{"formula": "ordered PdSe0.5S1.5", "sg": "P2_1", "case": "neutral vacant S site (Va_S) (site 1 of 3), supercell size: 24 atoms", "xc": "r2SCAN-L", "calculated gap between filled and empty levels [eV]": 0.187}
{"formula": "HfSnS2Te2", "sg": "P3m1", "case": "neutral Sn-on-Hf antisite, 24-atom cell", "xc": "rVV10", "density of states within about 0.4 eV of the Fermi level [states/eV per atom]": 0.401}
{"formula": "CoRuNi4Cu6", "sg": "Cm", "xc": "HSE06", "remark": "doubtful", "net moment [μB per atom]": 0.6}
{"formula": "Nb-V-Cr compound Nb2VCr21", "sg": "C2/m", "xc": "MACE-MPA-0 (machine-learned potential)", "transverse speed of sound in a polycrystal [km/s]": 3.688, "elastic Debye temperature [K]": 529.2}
{"formula": "Os2B3 (osmium boride)", "sg": "P6_3/mmc", "case": "Ag atom occupying an Os lattice site (Ag_Os), sublattice concentration 1/16", "xc": "r2SCAN", "lattice constant a [Å]": 2.940, "lattice constant c [Å]": 12.90, "mean distance from the doped site to its 7 nearest neighbours [Å]": 2.272, "change in volume per atom [%]": 1.016}
{"formula": "Be2Zn3Se5 (beryllium zinc selenide)", "sg": "R3m", "case": "(11-20) surface, 3.8 Å thick film", "xc": "HSE06", "electron affinity [eV]": 2.8}
{"formula": "FeCoZn", "sg": "I4mm", "case": "(100) surface, 11.4 Å film", "xc": "PBEsol", "density of states within about 0.2 eV of the Fermi level [states/eV per atom]": 0.730, "spin polarisation near the Fermi level [%]": -44.55, "largest spin moment on one atom [μB]": 2.799}
{"formula": "Sc2Ni6B (scandium nickel boride)", "sg": "Fm-3m", "case": "(111) surface, 17.3 Å thick film", "xc": "PBEsol", "density of states within about 0.2 eV of the Fermi level [states/eV per atom]": 0.486}
{"formula": "scheelite-type lanthanum orthoarsenate", "case": "Ge atom occupying an As lattice site (Ge_As), sublattice concentration 1/4", "xc": "PET-OMat-S (machine-learned potential)", "substitution energy [eV]": 0.9}
{"formula": "Ca-Mg-Ag compound Ca2Mg3Ag", "sg": "P6_3/mmc", "case": "(10-10) surface, 15.8 Å thick film", "xc": "HSE06", "calculated band gap [eV]": 0.0}
{"formula": "Sc-Hf-Pt compound ScHf2Pt2", "sg": "P4/mbm", "case": "Mg atom occupying a Sc lattice site (Mg_Sc), sublattice concentration 1/6", "xc": "PET-OMat-S (machine-learned potential)", "substitution energy [eV]": 0.1}
{"formula": "Ca-Mg-In compound CaMgIn", "sg": "Pnma", "case": "(001) surface, 4.4 Å thick film", "xc": "HSE06", "remark": "doubtful: it includes the strain energy of another functional's geometry", "surface energy [J/m²]": 0.7}
{"formula": "yttrium hexaboride (YB6)", "sg": "Pm-3m", "case": "(110) surface, 11.5 Å thick film", "xc": "r2SCAN", "surface energy [J/m²]": 2.8}
{"formula": "lacunar spinel Mo4AlS8", "sg": "F-43m", "case": "Ti atom occupying a Mo lattice site (Ti_Mo), sublattice concentration 1/8", "xc": "r2SCAN", "density of states within about 0.4 eV of the Fermi level [states/eV per atom]": 0.368, "spin polarisation near the Fermi level [%]": 5.58, "net spin moment of the cell [μB]": 2.608, "largest spin moment on one atom [μB]": 0.569}
{"formula": "K2Sb2SeTe3", "sg": "P1", "case": "Bi substituting for Te (site 2 of 3), 1 in 12", "xc": "LDA", "remark": "doubtful", "calculated widest gap near the Fermi level [eV]": 0.578}
{"formula": "LaZnRhGe2 (lanthanum zinc rhodium germanide)", "sg": "I-4m2", "case": "(100) surface, 4.2 Å thick film", "xc": "BEEF-vdW", "work function [eV]": 3.8}
{"formula": "filled skutterudite SrRu4Sb12", "case": "Ge atom occupying a Sb lattice site (Ge_Sb), sublattice concentration 1/24", "xc": "optB88-vdW", "density of states within about 0.4 eV of the Fermi level [states/eV per atom]": 0.552}
{"formula": "RbSb (rubidium antimonide)", "sg": "P2_12_12_1", "xc": "PBEsol", "energy of formation [eV per atom]": -0.4, "experimental value": "formation enthalpy -0.5182 eV/atom (298.15 K, National Bureau of Standards selected value)"}
{"formula": "Zn-Al compound ZnAl", "sg": "P4/mmm", "case": "(110) surface, 7.9 Å thick film", "xc": "PBEsol", "surface energy [J/m²]": 1.0}
{"formula": "Y-Fe-Ga compound Y3Fe4Ga4", "sg": "I-43m", "xc": "HSE12", "density of states within about 0.4 eV of the Fermi level [states/eV per atom]": 0.455, "spin polarisation near the Fermi level [%]": -30.48, "largest spin moment on one atom [μB]": 2.957}
{"formula": "Ca2TeCl2", "sg": "P-3m1", "case": "(11-20) surface, 9.0 Å film", "xc": "HSE06", "electron affinity [eV]": 1.8}
{"formula": "Yb-Au-In compound YbAuIn2", "sg": "Cmcm", "case": "(001) surface, 11.3 Å thick film", "xc": "PBEsol", "surface energy [J/m²]": 1.1}
{"formula": "NiV2O6", "sg": "Amm2", "case": "Ti substituting for V (7-fold site), 1 in 8", "xc": "r2SCAN", "net spin moment of the cell [μB]": 7, "largest spin moment on one atom [μB]": 1.633}
{"formula": "Bi2VSbO8", "sg": "I-4", "xc": "PBEsol", "mean electronic relative permittivity": 6.657, "long-wavelength refractive index (mean over directions)": 2.580, "birefringence (extraordinary less ordinary index)": -0.099}